Computed values

Ge2InGaTe5 in P3m1 by rev-vdW-DF2 → volume 28 Å³/atom
SrPbCrNbO6 in F-43m by PBE0 → magnetic moment 0.3 μB/atom
HfGeO4 in P-4m2 by revPBE (remark: doubtful) → hole mass (harmonic mean over directions) 1.676 m_e
Ta2O5 in Pmmn, at 6 GPa by DFT-PBE → computed smallest direct gap 2.804 eV [experiment: Ta2O5 (Amm2) at ambient pressure: band gap 4.0 eV (powder, diffuse reflectance)]